First-principles data

| compound | symmetry | system | functional | remark | result | experiment |
|---|---|---|---|---|---|---|
| monoclinic Pb$_4$SSe$_2$Te | #10 | - | r2SCAN | - | volume 30 A^3/atom | - |
| tetragonal Mn$_2$FePtPd$_2$ | #99 | in the Mn$_2$FePtNi$_2$ lattice | PBEsol | - | average DOS within approximately ±0.2 eV of the Fermi level 0.819 states/eV per atom; spin polarisation of the electronic states near the Fermi level -19.84 %; largest local magnetic moment (spin contribution) 3.515 μB; MCA energy (positive for easy-axis anisotropy) 0.450 meV per atom; MAE per unit volume (positive for easy-axis anisotropy) 5.847 MJ/m³; orbital moment of the most magnetic element 0.015 μB | - |
| CuVF6 | R-3 | - | r2SCAN | - | E$_{form}$ -2.6 eV/atom | - |
| C6H8N2 | P21/c | at 1.5 GPa | rVV10 | - | volume 8 A^3/atom | C6H8N2 (P21/c) at ambient pressure: volume = 9.10 Å³/atom (20 K, diffraction) |
| hexagonal Zr$_4$AuHgC$_2$ | #187 | - | PBEsol | - | E$_{form}$ -0.7 eV/atom | - |
| Ga3AlSbAs3 | P3m1 | - | BEEF-vdW | - | E$_{form}$ -0.3 eV/atom | - |
| pyrite-type silicon dioxide | - | - | PBEsol | - | computed direct band gap 4.355 eV | SiO2 (P42/mnm): optical gap = 8.75 eV (single crystal, 290 K, optical absorption threshold) |
| monoclinic RbVP$_2$O$_8$ | #12 | - | PBEsol | - | volume 15 A^3/atom | RbVP2O8 (P21/c): volume = 14.31 Å³/atom (diffraction) |
| monoclinic CaMg$_5$ZnCu | #12 | - | PBEsol | - | average DOS within approximately ±0.4 eV of the Fermi level 0.460 states/eV per atom; energy relative to the ordered Imm2 structure 1.350 meV per atom | - |
| orthorhombic FeCoPtNi | #47 | - | MACE-MPA-0 (machine-learned potential) | - | shear modulus (VRH average) 101.9 GPa; Hill-averaged Young's modulus 262.5 GPa; Hill-averaged Poisson ratio 0.288; polycrystalline longitudinal sound velocity 5.308 km s⁻¹; polycrystalline transverse sound velocity 2.898 km s⁻¹; Debye temperature derived from elastic moduli 413.4 K | - |
| monoclinic C$_5$H$_5$FBrN | #11 | - | LDA | - | computed direct band gap 2.387 eV | - |
| tetragonal KCuIn$_2$Se$_4$ | #121 | - | MACE-MPA-0 (machine-learned potential) | without LO-TO splitting | ω$_{max}$(Γ) 183 1/cm | - |
| CdMg3O4 | Pmm2 | - | mBJ | - | computed band gap 3.6 eV | - |
| Mo3Co3Al2 | R32 | - | r2SCAN | - | volume 13 A^3/atom | - |
| orthorhombic CaIrPb$_2$ | #63 | biaxially strained by -1% in the (001) plane | HSEsol | - | volume 23 A^3/atom | - |
| monoclinic Ba$_2$Sr$_4$N$_3$H$_3$ | #12 | biaxially strained by +1.5% in the (010) plane | HSE03 | - | computed band gap 2.4 eV | - |